First-principles data

r2SCAN run on Mg2CdS3 [I4/mmm], (112) surface finished: E_surf = 0.6 J/m2
the study of a defect in HSE06 (with r²SCAN+rVV10's lattice and size correction) run on trigonal CaPbMgTe₃ [P3m1, trigonal], H at an interstitial site (Hᵢ) finished: HSE06 donor ionization energy = 1.00 eV, HSE06 defect acceptor level above the VBM = 0.60 eV, distance of the deepest charge transition level from the closer band edge, calculated with HSE06 = 0.60 eV, HSE06 formation energy of H_i⁺ at the VBM (H₂ gas reference) = 1.41 eV
DD-RSH-CAM with spin-orbit coupling run on orthorhombic BiGaO₃ [Cmc2₁, orthorhombic] finished: computed Eg = 4.4 eV
r²SCAN+U run on monoclinic TiV₂WO₁₀ [P2₁, monoclinic] finished: magnetic moment = 0.0 μB/atom
r²SCAN+U run on orthorhombic Ce₇Ni₂O₁₆ [Cmmm, orthorhombic] finished: computed minimum direct band gap = 1.08 eV
r2SCAN run on Sc2GaAlTe6 [Pmn21] finished: K0 = 24 GPa
r2SCAN run on FeSi-type RuGe finished: formation enthalpy = -0.3 eV atom⁻¹
r²SCAN+U+rVV10 run on CoCrCl6 [R3] finished: computed minimum direct band gap = 2.14 eV
r2SCAN run on GaAsO4 [C2221], neutral O vacancy, O-rich finished: formation energy E_f = 2.8 eV
HSE06 run on monoclinic Ca₂InTaO₆ [P2₁/c, monoclinic] finished: magnetic moment = 0.0 μB/atom
r2SCAN run on monoclinic RhTiVO₆ [P2₁, monoclinic] finished: shear elastic modulus = 69 GPa, Young's modulus = 182 GPa
r2SCAN run on TaCuAs2 [Pnma], no spin finished: average volume per atom = 17 Å³/atom
HSE06 run on BeAl2SiP4 [I-4] finished: magnetic moment = 0.0 μB/atom
HSE06 run on trigonal LiPb₃SiSe₄Br₃ [P3̄, trigonal] finished: formation enthalpy = -0.8 eV atom⁻¹
PBEsol run on trigonal NaLiHfZr₃N₆(21̄1̄3) surface [P3₁12, trigonal] finished: E_surf = 1.3 J/m2
r2SCAN run on orthorhombic MgTiO₃ [Ibca, orthorhombic] finished: K0 = 177 GPa; vs expt.: MgTiO3 (R-3): bulk modulus 161 GPa (single crystal, high-pressure single-crystal X-ray diffraction)